Within DFT-PBE, Ti$_2$HfSi$_3$C$_6$ (Cm, no. 8) is found to have an atomic volume of 12.3 Å³ per atom.
NiFe$_2$OsB$_4$ (Pm, no. 6) was studied in DFT-PBE, where its atomic volume equals 8.6 Å³ per atom.
tetragonal zirconia was studied in rigid-ion Morse (force field) (remark: doubtful), where its atomic volume equals 11.0 Å³ per atom. Measurements on it find a volume of 11.13 Å³/atom (diffraction).
Sn$_3$SiGe$_8$ (P31m, no. 157) was studied in DFT-PBEsol, where its atomic volume equals 25.3 Å³ per atom.
Within PET-OMat-S+D3(BJ) (machine-learned potential), WSSe (R3m, no. 160) is found to have an atomic volume of 18.7 Å³ per atom.
Within r²SCAN+rVV10, Bi4AsTe2Se2Br (Cm) is found to have an atomic volume of 31.9 Å³ per atom.
Within MACE-MPA-0 (machine-learned potential), CSi$_4$ (C2/m, no. 12) is found to have an atomic volume of 15.9 Å³ per atom.
MoW$_2$Ge$_6$ (C222, no. 21) was studied in PET-MAD-S 1.6 (machine-learned potential), where its atomic volume equals 14.9 Å³ per atom.